TaO2 in I41/a | r2SCAN | theoretical band gap 0.41 eV; vs lab value: TaO2 (P42/mnm): band gap = 0.3 eV (film, spectroscopic ellipsometry)
ordered Mg0.4Zn0.6O in Imm2, #44 | rigid-ion Morse (force field) | lowest optical phonon at the zone centre (negative if imaginary) 79.44 cm⁻¹
AlBN2 in R3m, #160 | PET-OMAD-S (machine-learned potential) | volume 8.2 Å³/atom
La2Ru3Pt3B4 in P6/mmm, #191, -2% biaxial strain in the (10-10) plane | PET-OMat-S (machine-learned potential) | volume 13.9 Å³/atom
Mn4HgPb in P-6m2, #187, +2.4% biaxial strain in the (10-10) plane | PBEsol | lattice constant c 5.591 Å | density 10.34 g/cm³ | mean distance to the nearest neighbour 2.638 Å | shortest distance from Hg to its first shell of neighbours 2.624 Å | longest distance from Hg to its first shell of neighbours 2.975 Å | strain normal to the (10-10) plane -1.670 %
BaSnZr2O6 in I-42m, #121 | MACE-MPA-0 (machine-learned potential) (remark: without LO-TO splitting) | top optical phonon 744 cm-1
Mn2Fe2PdNi3 in Pmmm | PBE | energy of formation 0.00 eV/atom
LaYTi2Se6 in Fm-3m, #225 | SevenNet-0 (machine-learned potential) (remark: without LO-TO splitting) | top optical phonon 263 cm-1